With PET-OMat-S (machine-learned potential), we obtain for NiCr$_2$Se$_4$ in Fd$\bar{3}$m a shear modulus (Hill average) of 18.00 GPa, a Young's modulus (Hill average) of 50.02 GPa, an elastic constant C11 of 108.5 GPa, an elastic constant C12 of 59.06 GPa, an elastic constant C44 of 14.53 GPa and a Poisson's ratio (Hill average) of 0.390.

Calculations on LiBiZr$_2$O$_6$ in R3 with MACE-MPA-0 (machine-learned potential) yield an elastic constant C44 of 25.44 GPa, a Poisson's ratio (Hill average) of 0.316, a longitudinal speed of sound in a polycrystal of 4.656 km/s, a transverse speed of sound in a polycrystal of 2.416 km/s and an elastic Debye temperature of 334.7 K.

Calculations on Sn5MgO6 in P4mm (+0.8% biaxial strain in the (001) plane) with r²SCAN+D3(BJ) yield a strain normal to the (001) plane of -0.701 %.

With PBEsol, we obtain for L12 Pt3Ag in Pm-3m a density of states within about 0.2 eV of the Fermi level of 0.873 states/eV per atom.

Calculations on GaAl2B3Sb6 in P3m1 with MACE-MPA-0 (machine-learned potential) yield an elastic constant C44 of 25.91 GPa, a Poisson's ratio (Hill average) of 0.322, a Vickers hardness (empirical estimate) of 4.070 GPa, a longitudinal speed of sound in a polycrystal of 4.451 km/s, a transverse speed of sound in a polycrystal of 2.283 km/s and an elastic Debye temperature of 264.9 K.

With PBEsol, we obtain for PdPb$_4$ in Ccce (+1% [010] uniaxial strain, lateral dimensions fixed) a mean distance to the nearest neighbour of 2.869 Å, a shortest distance from Pd to its first shell of neighbours of 2.869 Å and a longest distance from Pd to its first shell of neighbours of 2.907 Å.

With AM05, we obtain for Ge2Bi2Te5 in R3m a computed smallest direct gap of 0.357 eV.

In experiments on unstrained WSe2 (P63/mmc), the volume is 20.15 Å³/atom (diffraction). Calculations on 2H-tungsten diselenide (-3% [0001] uniaxial strain) with PET-OMat-S+D3(BJ) (machine-learned potential) yield a volume of 19.5 Å³ per atom.

With r2SCAN, we obtain for PtPdNi2Ge4 in Pm (-1% biaxial strain in the (001) plane) a volume of 14.8 Å³ per atom.

With PBEsol, we obtain for Lu$_2$CoIn$_3$ in P6$_3$/mmc (NSP calculation) a density of states within about 0.4 eV of the Fermi level of 0.686 states/eV per atom and an energy relative to the ferromagnetic start of 0.66 meV per Co atom.

Calculations on an atomically thin sheet of CoOCl with AM05 yield a work function of 5.45 eV.

Calculations on an atomically thin sheet of TaZrTiS$_6$ with LDA yield a density of states within about 0.2 eV of the Fermi level of 0.450 states/eV per atom.

Calculations on ZnPb$_3$ in I4/mmm with PBE yield a density of 9.931 g/cm³, a mean distance to the nearest neighbour of 3.417 Å, a lattice constant a of 4.832 Å, a lattice constant c of 9.841 Å and a shortest distance from Pb to another atom of 3.417 Å.

Calculations on Pd$_2$Ni$_2$GeSi$_3$ in Pm (+1.5% biaxial strain parallel to (010)) with LDA yield a computed band gap of 0.00 eV.

With r2SCAN, we obtain for MnCoPd$_2$ in Pmmm (+2.4% biaxial strain parallel to (100)) a net magnetic moment of 1.70 μB per atom.

Calculations on γ''-iron mononitride (-1.2% biaxial strain parallel to (001)) with PET-MAD-S 1.6 (machine-learned potential) (remark: without LO-TO splitting) yield a highest zone-center phonon frequency of 676 cm⁻¹.